First-principles data

Crystal & Symmetry & System & Method & Remark & Result & experiment \\
\hline
hexagonal Li3Sb & P63/mmc & at 3 GPa & PBE & - & volume 18.2 Å³/atom & Li3Sb (P63/mmc) at ambient pressure: volume = 19.88 Å³/atom (diffraction) \\
hexagonal Co₃Fe & #187 & - & r²SCAN & - & density of states within about 0.2 eV of the Fermi level 0.931 states/eV per atom; mean Fermi velocity 2.763 10⁵ m/s; spin polarisation near the Fermi level -73.64 %; largest spin moment on one atom 2.765 μB & - \\
tetragonal Ge₃NiPt₂Ti₃ & #119 & biaxially strained by +2.4% in the (001) plane & PBEsol & - & calculated band gap 0.66 eV & - \\
orthorhombic AuLa & #63 & biaxially strained by +1% in the (001) plane & PBEsol & - & lowest optical phonon at the zone centre (negative if imaginary) 58.54 cm⁻¹ & - \\
PdNi6Cu2Sn3 & P-3m1 & at 3 GPa & WC & - & density of states within about 0.4 eV of the Fermi level 0.550 states/eV per atom & - \\
orthorhombic CoCu₃ & #65 & under uniaxial strain of +3% in the [100] direction, other dimensions fixed & SevenNet-0 (machine-learned potential) & - & energy relative to the unstrained cell 6.129 meV/atom; uniaxial stress, positive in tension 5.269 GPa & - \\
MoSe₂ & - & sheet, uniaxial ΔL/L0 = +1% along the in-plane direction orthogonal to a shortest lattice vector & PBEsol & - & energy relative to the unstrained cell 0.944 meV/atom; uniaxial stress, positive in tension 1.103 N/m & - \\
trigonal ordered GaP₀.₅As₀.₅ & #156 & biaxially strained by -3% in the (101̄0) plane & PBE & without LO-TO splitting & highest zone-center phonon 369 cm-1 & - \\
hexagonal GeO₄Ti & #173 & using the GeSiO₄ cell parameters & PBE & - & calculated smallest direct gap 4.397 eV & - \\
SSeW & - & sheet, both in-plane lattice constants changed by +1% & r²SCAN & - & lowest optical phonon at the zone centre (negative if imaginary) 201.4 cm⁻¹ & - \\
trigonal ordered Sc₀.₅Al₀.₅N & #156 & using the ScGaN₂ cell parameters & PBE & - & mean electronic relative permittivity 5.875 & - \\
cubic TeZn & - & biaxially strained by +1% in the (001) plane & MACE-MPA-0 (machine-learned potential) & without LO-TO splitting & highest zone-center phonon 164 cm-1 & unstrained TeZn (zinc blende, F-43m): highest zone-centre phonon = 177 cm⁻¹ (single crystal, 300 K, off-resonance Raman) \\